DFT results

Rb3O (space group P-3m1, no. 164) by optB86b-vdW => V/N 43.4 Å³/atom
Be5Sb2SiTe4 (space group P-4m2, no. 115) by HSEsol => V/N 22.6 Å³/atom
Ti2Ta2AlC3 (space group P63/mmc) by r²SCAN => V/N 12.5 Å³/atom
Ta5AlSb2 (space group I4/mcm, no. 140) by PBEsol => V/N 17.8 Å³/atom
ordered LiBeAs0.5P0.5 (space group P4/nmm, no. 129) by r²SCAN => V/N 13.7 Å³/atom
PdPt2Be6 (space group C222, no. 21) by r²SCAN => V/N 10.4 Å³/atom
BaTiOF4 (space group Cc) by r2SCANh => V/N 14.8 Å³/atom; vs experiment: BaTiOF4 (Pbcm): volume 14.02 Å³/atom (diffraction)
Pb4MgS5 (space group C2/m) by r2SCAN+rVV10 => V/N 24.5 Å³/atom